First-principles data

Task: estimate the PBEsol+DMFT result for MnNi$_3$S$_4$ [No. 215] (under biaxial strain of -1.5% in the (110) plane).
Answer: calculated band gap E$_g$ 0.00 eV

Q: What does r²SCAN give for K$_2$GaInO$_4$ [No. 10]?
A: The lowest ω$_{opt}$(Γ) (< 0 if imaginary) is 108.8 cm^-1, the average ε$_∞$ is 3.563 and the polarization-averaged long-wavelength refractive index is 1.888.

Q: What does HSE give for In$_2$Ga$_2$AlSb$_5$ [No. 160]?
A: The calculated minimum direct band gap is 0.347 eV and the hole effective mass (harmonic mean over directions) is 0.076 m_0.

Q: What does r2SCAN+rVV10 give for fluorite-type cobalt disilicide (shear strain of +2.25% between the [110] and [001] directions)?
A: The average DOS within approximately ±0.2 eV of the Fermi level is 0.325 states/eV per atom, the average electron speed at the Fermi level is 7.755 10⁵ m/s, the E$_{strain}$ is 2.081 meV per atom and the shearing stress (τ) is 2.407 GPa.

Q: What does GGA-PBEsol give for WNi$_3$Cd$_2$ [No. 123]?
A: The atomic volume is 13.9 Å^3/atom.

Q: What does HSE give for ScAlN$_2$ [No. 166]?
A: The calculated minimum direct band gap is 3.871 eV.

Q: What does GGA-PBEsol give for Y$_4$Cu$_3$Ir [No. 229]?
A: The average DOS within approximately ±0.4 eV of the Fermi level is 0.670 states/eV per atom and the mixing energy relative to YIr and YCu in the Pm-3m structure is -29.15 meV per atom.

Q: What does LDA give for MnAu$_2$Ga [No. 225] (remark: doubtful: it includes the strain energy of another functional's geometry)?
A: The formation enthalpy is 0.06 eV atom⁻¹.

Task: estimate the PET-OMat-S (machine-learned potential) result for YCoP$_2$ [No. 119].
Answer: incompressibility 124 GPa

Task: estimate the LDA result for alpha-titanium (uniaxial strain ε = +1% along [0001]).
Answer: average DOS within approximately ±0.2 eV of the Fermi level 1.140 states/eV per atom, average electron speed at the Fermi level 2.695 10⁵ m/s, E$_{strain}$ 0.862 meV per atom and uniaxial stress (+ tensile, − compressive) 1.427 GPa

Q: What does rigid-ion Morse (force field) give for Mg$_2$ZnO$_3$ [No. 9] (under biaxial strain of +1.2% in the (001) plane)?
A: The E$_{strain}$ is 2.376 meV per atom and the average in-plane stress (tensile positive) is 2.631 GPa.

Task: estimate the BEEF-vdW result for CrAs$_2$ (chromium diarsenide) [No. 187].
Answer: atomic volume 17.7 Å^3/atom

Q: What does r2SCAN+D3(BJ) give for RhBr$_3$ (rhodium(III) bromide) [No. 12] (under an applied pressure of 4 GPa) (remark: without LO-TO splitting)?
A: The highest phonon wavenumber at q = 0 (without LO–TO splitting) is 266 cm^-1.

Task: estimate the GGA-PBEsol result for La$_2$N [No. 123] (fixed La$_2$O cell).
Answer: ρ$_{0λ}$ within the basal plane 10.62 10⁻¹⁶ Ω m² and ρλ product along [001] 11.04 10⁻¹⁶ Ω m²

Experimentally, As2O3 (arsenolite, Fd-3m) has a refractive index of 1.75 (cubic, isotropic).
Q: What does LDA give for As$_2$O$_3$ (arsenic trioxide) [No. 43]?
A: The average ε$_∞$ is 3.452 and the polarization-averaged long-wavelength refractive index is 1.858.

Experimentally, LaNiSi (I41md) has a band gap of 0 eV (a metal, no gap).
Q: What does r²SCAN give for LaNiSi [No. 109]?
A: The calculated band gap E$_g$ is 0.00 eV.

Q: What does r²SCAN give for Cs$_2$CaICl$_3$ [No. 71]?
A: The average nearest-neighbor distance for chlorine atoms is 2.725 angstrom.

Q: What does r²SCAN give for K$_2$Li$_2$SnTe$_4$ [No. 42] (under biaxial strain of +3.6% in the (001) plane)?
A: The lattice constant a is 12.82 angstrom, the lattice parameter b is 12.96 angstrom, the lattice parameter c is 7.425 angstrom, the D$_{calc}$ is 3.886 g/cm3, the mean nearest-neighbour distance is 2.990 angstrom and the shortest Sn–neighbor distance in the first coordination shell is 2.780 angstrom.

As measured, Ni3Fe (Pm-3m) has a volume of 11.14 Å³/atom (diffraction).
Task: estimate the SevenNet-0 (machine-learned potential) result for L12 Ni$_3$Fe [No. 221].
Answer: atomic volume 11.0 Å^3/atom

Q: What does LDA give for Zr$_2$MoCu [No. 225]?
A: The atomic volume is 17.0 Å^3/atom.

In the lab, unstrained VRu (Pm-3m) shows a volume of 13.50 Å³/atom (diffraction).
Q: What does OFR2 give for B2 VRu (uniaxial strain ε = +4.5% along [111])?
A: The atomic volume is 13.4 Å^3/atom.

Task: estimate the r2SCAN+SOC result for Cu$_3$Si$_2$ [No. 166].
Answer: atomic volume 12.2 Å^3/atom

Task: estimate the LDA result for 1T-NbSe2 [P-3m1] (at 8 GPa) (remark: without LO-TO splitting).
Answer: highest phonon wavenumber at q = 0 (without LO–TO splitting) 330 cm^-1

Task: estimate the HSE result for Ba$_2$LaNbO$_6$ [No. 87].
Answer: formation enthalpy -3.11 eV atom⁻¹

Experiment gives Ta2Al (P42/mnm) a formation enthalpy of -34.2 kJ/mol (298 K, Knudsen effusion mass spectrometry).
Task: estimate the HSE result for Ta$_2$Al [No. 194].
Answer: formation enthalpy -0.19 eV atom⁻¹

Q: What does r2SCAN+SOC give for Ta$_3$C$_2$ [No. 167]?
A: The formation enthalpy is -0.70 eV atom⁻¹.

Task: estimate the HSE result for Cs$_4$LiI$_5$ [No. 166].
Answer: calculated minimum direct band gap 4.558 eV

Q: What does HSE give for Sr2Sb2O7 [Imma]?
A: The calculated minimum direct band gap is 3.768 eV.

Q: What does HSE give for ThNBr [P4/nmm] (-0.5% biaxial strain in the (001) plane) (remark: doubtful: it relaxed to a cell whose proportions differ from the given one's by over 8%; without LO-TO splitting)?
A: The highest phonon wavenumber at q = 0 (without LO–TO splitting) is 617 cm^-1.

Q: What does LAK give for W4Cu3 [P6/mmm] (on the lattice of Nb4Cu3)?
A: The average DOS within approximately ±0.2 eV of the Fermi level is 0.814 states/eV per atom.

Task: estimate the GGA-PBEsol result for LaSc$_2$Mg$_3$ [No. 123].
Answer: formation enthalpy -0.04 eV atom⁻¹

Q: What does PET-OMat-S (machine-learned potential) give for BaMgZn$_2$Ga$_2$ [No. 164]?
A: The arithmetic mean of the Voigt and Reuss shear moduli is 16.05 GPa, the isotropic Young's modulus in the Voigt–Reuss–Hill (VRH) scheme is 42.53 GPa, the elastic constant C$_{11}$ is 75.00 GPa, the elastic constant C$_{12}$ is 25.92 GPa, the elastic constant C$_{13}$ is 26.39 GPa and the elastic constant C$_{33}$ is 59.44 GPa.